[DFT (LDA)] cubic K3SbS4 [No. 217]: harmonic mean of the directional hole effective masses = 1.446 mₑ
[MACE-MPA-0 (machine-learned potential)] hexagonal La2O3, +3% axial strain in the [11-20] direction (remark: without LO-TO splitting): highest optical phonon frequency at Γ = 414 cm-1 [experimental value: unstrained La2O3 (P-3m1): highest zone-centre phonon 408 cm⁻¹ (single crystal, Raman spectroscopy)]
[DFT-HSE06] tetragonal Al4PSbAs2 [No. 82]: computed band gap = 1.73 eV
[DFT-PBEsol] Sc2GaAlO6 [P-6m2], -2.25% uniaxial strain along [1-100], other dimensions held: computed band gap = 3.32 eV
[PW91] trigonal TaW2Mo2C5 [No. 156], pressurized to 4.5 GPa: N(E) within ~0.2 eV of EF = 0.282 states/eV per atom
[rev-vdW-DF2] monoclinic ordered WS0.25Te1.75 [No. 6]: W-site bond length averaged over the 6 nearest neighbours = 2.698 Å
[DFT-PBEsol] NiCo2Te4 [Fd-3m]: incompressibility = 102 GPa
[MACE-MPA-0 (machine-learned potential)] monoclinic I2O5 [No. 14], biaxial ε∥ = -3%, (010) plane: energy difference ΔE with respect to the unstrained lattice = 4.864 meV per atom, avg. in-plane stress (+ = tension) = -1.618 GPa
[DFT-PBEsol] Sn2GeC [I212121], +2.4% biaxial strain in the (001) plane: longest Sn–neighbour distance in the first coordination sphere = 2.787 Å, strain along the (001) plane normal = -3.137 %
[DFT-PBEsol] TiSi2O6 [C2], +2% biaxial strain in the (100) plane, other dimensions held: avg. NN distance rNN = 1.648 Å, smallest first-neighbour distance of oxygen = 1.627 Å, longest O–neighbour distance in the first coordination sphere = 1.807 Å
[DFT-PBE] anatase HfO2: lattice parameter a = 4.005 Å, c-axis lattice parameter = 10.58 Å, mass per unit volume = 8.238 g cm⁻³, avg. NN distance rNN = 2.066 Å, smallest first-neighbour distance of oxygen = 2.066 Å, longest O–neighbour distance in the first coordination sphere = 2.137 Å [experimental value: HfO2 (tetragonal, P42/nmc): density 10010 kg/m³]
[vdW-DF-C09] tetragonal Pb2ZrNbO6 [No. 99]: heat of formation = -2.49 eV per atom
[PBE+D3(BJ)] ZnSnN2 [R-3m], on the lattice of ZnGeN2: lowest ω_opt(Γ) (< 0 if imaginary) = 159.4 cm-1
[DFT-PBEsol] trigonal B3AlIn2N6 [No. 157]: harmonic mean of the directional hole effective masses = 0.658 mₑ
[HSE06@PBE] orthorhombic ZrGe3O8 [No. 21], biaxial ε∥ = +1%, (001) plane: computed minimum vertical band gap = 3.851 eV
[CHGNet 0.3.0+D3(BJ) (machine-learned potential)] monoclinic GeSiN2O [No. 8], biaxial ε∥ = +1%, (001) plane: cell volume per atom = 12.8 Å3/atom
[PW91] monoclinic HfZrRe2Si2 [No. 6]: N(E) within ~0.4 eV of EF = 0.261 states/eV per atom
[DFT (LDA)] WReS4, 2D sheet: N(E) within ~0.2 eV of EF = 0.576 states/eV per atom
[SevenNet-0 (machine-learned potential)] cubic ordered Mg0.75Cd0.25O [No. 221]: cell volume per atom = 11.0 Å3/atom
[DFT (LDA)] tetragonal AgCu [No. 123]: heat of formation = 0.10 eV per atom
[PBE+D3(BJ)] monoclinic ZrSSe [No. 12]: cell volume per atom = 23.1 Å3/atom
[PBE+D3(BJ)] monoclinic In3Se2S [No. 8], biaxial ε∥ = -1%, (100) plane: lattice parameter a = 20.18 Å, cell parameter along the b axis = 3.947 Å, c-axis lattice parameter = 9.326 Å, mass per unit volume = 5.299 g cm⁻³, avg. NN distance rNN = 2.595 Å, smallest first-neighbour distance of indium = 2.540 Å
[DFT (LDA)] HfGeSi4N8 [R3m], -1% biaxial strain in the (10-10) plane: computed band gap = 1.42 eV
[DFT (LDA)] Nb [Fm-3m]: N(E) within ~0.2 eV of EF = 1.490 states/eV per atom, E − E_bcc = 360.2 meV per atom